First-principles data

Crystal; Space group; Theory; V(300 K) from r2SCAN with phonon contributions [Å^3/atom]; experimental value
As2 Ca1 O6; P3̄1m; r²SCAN, at 300 K with vibrations; 11.61; -
tetragonal tungsten disilicide; I4/mmm; r²SCAN, at 300 K with vibrations; 13.52; volume 13.48 Å³/atom (diffraction)